Q: What does PBEsol give for MoW<sub>4</sub>Nb<sub>2</sub>Ta (R-3m, no. 166)?
A: The C33 is 408.8 GPa, the C44 is 123.7 GPa, the VRH Poisson's ratio is 0.319, the longitudinal wave velocity of the polycrystalline aggregate is 5.188 km s⁻¹, the polycrystalline transverse sound velocity is 2.675 km s⁻¹ and the Θ<sub>D</sub> (elastic) is 352.1 K.

Q: What does SevenNet-l3i5 (machine-learned potential) give for SnIn<sub>2</sub>Hf<sub>5</sub> (I4/mmm, no. 139)?
A: The Hill shear modulus is 26.22 GPa, the Young's modulus (Voigt–Reuss–Hill average) is 72.17 GPa, the C11 is 121.9 GPa, the C12 is 93.95 GPa, the C13 is 83.66 GPa and the C33 is 113.6 GPa.

Q: What does PBEsol give for Cu<sub>4</sub>Cr (I4/m, no. 87) (in the CrIr<sub>4</sub> lattice)?
A: The near-Fermi-level density of states (DOS, window half-width ≈ 0.2 eV) is 0.541 states/eV per atom, the degree of spin polarisation around E<sub>F</sub> is 24.97 % and the max. atomic spin moment m<sub>s</sub> is 3.261 μB.

Q: What does PBEsol give for TaAgLi<sub>2</sub>Se<sub>2</sub>S<sub>2</sub> (Fmm2, no. 42)?
A: The mean atomic volume is 23 A^3/atom.

Task: estimate the r²SCAN result for Ga<sub>2</sub>Co<sub>4</sub>MnV (R-3m, no. 166) (R-3m-type order, 100% pairs of dissimilar atoms).
Answer: mean atomic volume 12 A^3/atom

Q: What does OFR2 give for InGaAl8As4P6 (Pm) (remark: doubtful)?
A: The electron effective mass is 0.35 m_0.

Task: estimate the PET-MAD-S 1.6 (machine-learned potential) result for lithium aluminum selenide (LiAlSe2) (No. 25).
Answer: mean atomic volume 23 A^3/atom

Q: What does HSE03 give for 1T-TaSe<sub>2</sub>?
A: The near-Fermi-level density of states (DOS, window half-width ≈ 0.2 eV) is 0.454 states/eV per atom and the avg. Fermi velocity v<sub>F</sub> is 5.969 10⁵ m/s.

Task: estimate the revTPSS result for GaIn3N4 (Imm2).
Answer: near-Fermi-level density of states (DOS, window half-width ≈ 0.2 eV) 0.066 states/eV per atom

Q: What does PBEsol give for Rb2MnBr4 (Fmmm) (+2% uniaxial strain along [001])?
A: The mean atomic volume is 33 A^3/atom.

Q: What does HSE06 give for chalcopyrite CdGeAs<sub>2</sub> (I-42d, no. 122) (-1.2% isotropic strain within the (100) plane)?
A: The calculated energy gap is 0.5 eV.
Measurements on unstrained CdGeAs2 (I-42d) find a band gap of 0.53 eV.

Task: estimate the r²SCAN result for HfNb6P4 (P-6m2).
Answer: mass per unit volume 7.937 g cm⁻³, avg. NN distance r<sub>NN</sub> 2.568 Å, length of lattice vector a 7.817 Å, c lattice constant 3.399 Å and average distance from the Nb site to the atoms in its nearest-neighbour shell 2.750 Å